Calculated properties

DFT-LDA predicts that a neutral missing Pb atom (3-fold site) in ZnPbS2 (space group #156) (32-atom cell) (remark: doubtful: the moment doesn't fit the electron count, so bands are partly filled on this k-mesh) has a total spin moment per cell of 1.671 Bohr magnetons and a maximum local spin moment of 0.273 Bohr magnetons.
DFT (r2SCAN) predicts that As at the P position (next to 2 Sc and 4 Zr) in ZrScP2 (space group #123) (1 in 16) has a unit-cell parameter a of 3.758 Å, a lattice constant c of 5.299 Å, an average of the 6 shortest interatomic distances from the doping site of 2.714 Å and a volumetric strain based on volume per atom of 0.642 %.
rVV10 gives a sheet of GeSbTe3 (space group R-3) (2 layers) an electron affinity (EA) of 4.67 eV.
In the lab, MgGeO3 (ilmenite, R-3) shows a bulk modulus of 187 GPa (cubic-anvil XRD). DFT (PBEsol) gives MgGeO3 (space group #8) a bulk modulus B of 124 GPa.
DFT (PBEsol) predicts that Ru4Sc5ZrMg2 (space group #139) has an electronic DOS in a window of about ±0.4 eV centered on the Fermi energy of 0.513 states/eV per atom and a ΔE_mix vs. P4/mmm MgSc3Ru2 and P4/mmm MgZr3Ru2 of -31.86 meV/atom.
vdW-DF3-opt1 predicts that the (101) facet of SnRu5Ti4 (space group #123) (9.0 Å film) has a workfunction of 3.96 eV.
MS-B86bl predicts that a neutral missing Nb atom (site 2 of 3) in Mo4Nb3 (space group #160) (28-atom cell, Mo-rich) (remark: doubtful: it includes the strain energy of another functional's geometry) has a formation enthalpy of 3.50 eV.
Experimentally, Ti5Ga3 (P63/mcm) has a volume of 16.55 Å³/atom (diffraction). MACE-MPA-0 (machine-learned potential) predicts that Ti5Ga3 (space group I4/mcm) has an atomic volume of 16.1 Å³ per atom.
OFR2 predicts that SrSb2 (space group #11) has an electronic DOS in a window of about ±0.2 eV centered on the Fermi energy of 0.208 states/eV per atom.
DFT (r2SCAN) gives the (100) surface of InGaPAs (space group Pmm2) (10.1 Å film) a surface energy per unit area of 0.66 J/m².
DFT (PBEsol) gives neutral Mg on the Y site (site 1 of 2) in Y8MgS4 (space group #12) (26-atom cell, from the pure elements) (remark: doubtful: it relaxed to a cell whose proportions differ from the given one's by over 8%) a formation enthalpy of 1.40 eV.
HLE16 predicts that perovskite YGaO3 (space group Pnma) has an average electron effective mass of 0.56 m₀.
LAK gives GaRu6Ge (space group #187) a ΔEf of 0.07 eV/atom.
MACE-MPA-0 (machine-learned potential) gives the (110) facet of SnGe5 (space group #36) (12.3 Å film, hydrogen-capped) a surface energy referenced to the bulk and molecular H2 of 0.358 J/m².
DFT (PBEsol) gives the (010) facet of AgIrMoW (space group #25) (6.7 Å film) a surface energy per unit area of 2.37 J/m².
r²SCAN+D3(BJ) gives Al at the Sn position in PtSn3S7Te (space group #160) (1 in 6) a substitutional energy of -1.00 eV.
HISS+SOC predicts that the (010) facet of CeSr2O4 (space group #55) (5.1 Å film) has a calculated VBM–CBM gap of 4.49 eV.
DFT (r2SCAN) predicts that neutral Zn on the Be site (site 3 of 5) in Zn5Be5S8Te2 (space group #8) (40-atom cell, from the pure elements) has a formation enthalpy of 0.29 eV.
hybrid DFT (HSE06) gives the (010) facet of Ga4PdPtSc2 (space group #38) (6.3 Å film) (remark: doubtful: it includes the strain energy of another functional's geometry) a surface energy per unit area of 1.64 J/m².
DFT (PBEsol) gives Fe at the Cu position in Cu4AgDy (space group #216) (1 in 16) a unit-cell parameter a of 7.029 Å, an average of the 6 shortest interatomic distances from the doping site of 2.478 Å and a volumetric strain based on volume per atom of -0.021 %.
rev-vdW-DF2 predicts that N substituting for C in Ta2CSeTe (space group P3m1) (1 in 7) has a substitutional energy of -0.57 eV.
DFT (r2SCAN) predicts that the (110) facet of Rh3MnHf4 (space group #123) (4.5 Å film) has a magnetization M of 0.33 μ_B/atom.
HISS gives the (110) surface of Cs2Sb (space group Pnma) (8.8 Å film) a calculated VBM–CBM gap of 0.18 eV.
vdW-DF2 predicts that the (010) facet of Cu2TlCsCl4 (space group #23) (4.0 Å film) has an electron affinity (EA) of 2.99 eV.